DFT results

formula & space group & system & method & remark & result & lab value \\
\hline
HgCdSTe & R3m & - & r²SCAN & - & formation energy -0.38 eV per atom & - \\
SnCoLa2O6 & Fm-3m & under 10 GPa & LDA & - & calculated band gap 0.00 eV & - \\
rock-salt AgCl & Fm-3m & +2.4% biaxial strain in the (111) plane & WC+SOC & - & mean electron effective mass 0.25 electron masses & unstrained AgCl (Fm-3m): electron mass = 0.302 m_e \\
TiHfS2Se2 & - & freestanding sheet, +2.4% uniaxial strain along the shortest lattice vector, other dimensions fixed & PBEsol+SOC & doubtful: the gap is so narrow that the bands may be crossed or inverted & calculated band gap 0.05 eV & - \\
NbTiAs2Cl2 & P2/m & - & LDA & - & density of states within about 0.4 eV of the Fermi level 0.514 states/eV per atom & - \\
SnTe & - & sheet, +1.5% uniaxial strain in its plane, at right angles to a shortest lattice vector, other dimensions held & PET-OMat-S (machine-learned potential) & - & energy relative to the unstrained cell 1.424 meV/atom; uniaxial stress, positive in tension 0.573 N/m & - \\
Ti4HfN5 & I4/m & - & GFN1-xTB (tight binding) & - & elastic constant C44 100.8 GPa & - \\
Cr2PSi & P-6m2 & - & r2SCAN+rVV10 & - & density of states within about 0.2 eV of the Fermi level 0.516 states/eV per atom; mean Fermi velocity 2.754 10⁵ m/s & - \\